DFT results

Calculations on tetragonal Ta3W2 (I4/mmm, no. 139) with DFT-PBEsol yield a V/N of 16.7 A^3/atom.

With SCAN+rVV10, we obtain for tetragonal PtAu3 (P4/mmm, no. 123) (lattice fixed to that of NiAu3) an electronic density of states near the Fermi level (within about 0.2 eV) of 0.325 states/eV per atom and a Fermi-surface average of vF of 9.594 10⁵ m/s.

With r²SCAN+D3(BJ), we obtain for trigonal HfSn2S5Se (P3m1, no. 156) a directionally averaged hole effective mass (harmonic mean) of 0.584 m0.

With DFT (LDA), we obtain for rhombohedral Sn2Bi2STe4 (R3m, no. 160) a theoretical Eg^dir of 0.434 eV.

Experimentally, unstrained Ti2N (P42/mnm) has a volume of 12.37 Å³/atom (diffraction). With GFN1-xTB (tight binding), we obtain for anti-rutile Ti2N (biaxially strained by -3% in the (110) plane) a V/N of 12.1 A^3/atom.

With DFT-HSE06, we obtain for B2 PdAl (biaxially strained by +1.2% in the (001) plane) (remark: doubtful: the k-mesh, or the interpolation on it, may be too coarse) a lowest ω_opt(Γ) (< 0 if imaginary) of 220.4 1/cm.

With DFT-PBEsol, we obtain for orthorhombic In3Al2P4Sb (Imm2, no. 44) (lattice fixed to that of In3Al2As4Sb) a lowest ω_opt(Γ) (< 0 if imaginary) of 44.12 1/cm.

With HISS, we obtain for tetragonal Y2ZnGa3Al4 (P-4m2, no. 115) a V/N of 18.9 A^3/atom.

Calculations on rhombohedral MnCo4Ga3 (R-3m, no. 166) ((0001) biaxial strain, ε∥ = -3.6%, ε⊥ = 0) with HISS yield an electronic density of states near the Fermi level (within about 0.2 eV) of 0.354 states/eV per atom, a spin polarisation near the Fermi level of -48.44 % and a largest local spin magnetic moment μ_spin of 4.052 Bohr magnetons.

With DFT (LDA), we obtain for tetragonal K2CdO2 (I4/mmm, no. 139) an E_form of -1.41 eV/atom.

Calculations on rhombohedral SrBi2S4 (R-3m, no. 166) with r²SCAN+rVV10 yield an E_form of -1.05 eV/atom.

With DFT-r2SCAN, we obtain for tetragonal TiZrZn2 (P4/mmm, no. 123) a crystallographic density Dx of 6.694 g/cm3, a ⟨dNN⟩ of 2.747 angstrom, a cell length a of 3.214 angstrom, a unit cell dimension c of 6.482 angstrom and an avg. NN distance at the Ti site (8 neighbors) of 2.701 angstrom.

As measured, Ba2SiO4 (Pnma) has a formation enthalpy of -2297 kJ/mol (298 K, calorimetry). With rMS-RPBEl, we obtain for tetragonal Ba2SiO4 (I4/mmm, no. 139) an E_form of -2.53 eV/atom.

With PET-OMAD-S+D3(BJ) (machine-learned potential), we obtain for triclinic HfSe2Cl2 (P-1, no. 2) (remark: without LO-TO splitting) a highest phonon wavenumber at q = 0 (without LO–TO splitting) of 314 1/cm.

With DFT-r2SCAN, we obtain for SrCa3Pb2Sn2O12 (P1) an E_form of -2.21 eV/atom.

Calculations on tetragonal Ga2Al3As5 (I-4m2, no. 119) with DFT-PBEsol yield a theoretical Eg^dir of 1.107 eV.

Calculations on monoclinic Ag2CdGeSeTe3 (Cm, no. 8) with PET-MAD-S 1.6 (machine-learned potential) (remark: without LO-TO splitting) yield a highest phonon wavenumber at q = 0 (without LO–TO splitting) of 235 1/cm.

With GFN1-xTB (tight binding), we obtain for Cu2HgBr2I2 (P1) (remark: without LO-TO splitting) a highest phonon wavenumber at q = 0 (without LO–TO splitting) of 187 1/cm.

Calculations on tetragonal MgSc2Zr (P4mm, no. 99) with DFT (LDA) yield a V/N of 21.9 A^3/atom.

Calculations on GeSiC (P3m1) (at 3 GPa) with DFT (LDA) yield an electronic density of states near the Fermi level (within about 0.2 eV) of 0.181 states/eV per atom.

With DFT-PBEsol, we obtain for orthorhombic Ga2SSe2 (Imm2, no. 44) a lowest ω_opt(Γ) (< 0 if imaginary) of 79.04 1/cm, an average electronic part of the relative permittivity of 7.483 and a mean long-wavelength refractive index of 2.736.

Calculations on orthorhombic SrCaMgPAs (Cmc21, no. 36) (under 0.5 GPa) with DD-PBE0 yield a theoretical E_gap of 1.88 eV.

With PET-MAD-S 1.6 (machine-learned potential), we obtain for CsAgI2 (P4/nmm) an E_form of -1.17 eV/atom.

With SevenNet-0 (machine-learned potential), we obtain for orthorhombic SnGeS4 (Cmmm, no. 65) an E_form of -0.14 eV/atom.